Computed values

[PET-OMAD-S (machine-learned potential)] Ga2InBP4 (Pm): atomic volume = 18.9 Å3/atom
[MACE-MPA-0 (machine-learned potential)] BaCaTi2O6 (P4/mmm), under an applied pressure of 8 GPa: atomic volume = 11.9 Å3/atom
[r2SCAN] PdAu2Bi (P3m1), under an applied pressure of 8 GPa: atomic volume = 19.0 Å3/atom
[r2SCAN+D3(BJ)] metacinnabar (HgS): atomic volume = 25.8 Å3/atom [measured: volume = 25.05 Å³/atom (diffraction)]
[PBEsol] Pb2SSe (R-3m), under an applied pressure of 1 GPa: atomic volume = 26.5 Å3/atom
[PBEsol] GeSi4C4Sn (P3m1): atomic volume = 13.1 Å3/atom
[PBE+U] K2Fe6O7 (Pnnm): atomic volume = 14.3 Å3/atom
[PET-MAD-S 1.6 (machine-learned potential)] BaSrMg4As4 (P-3m1): atomic volume = 26.1 Å3/atom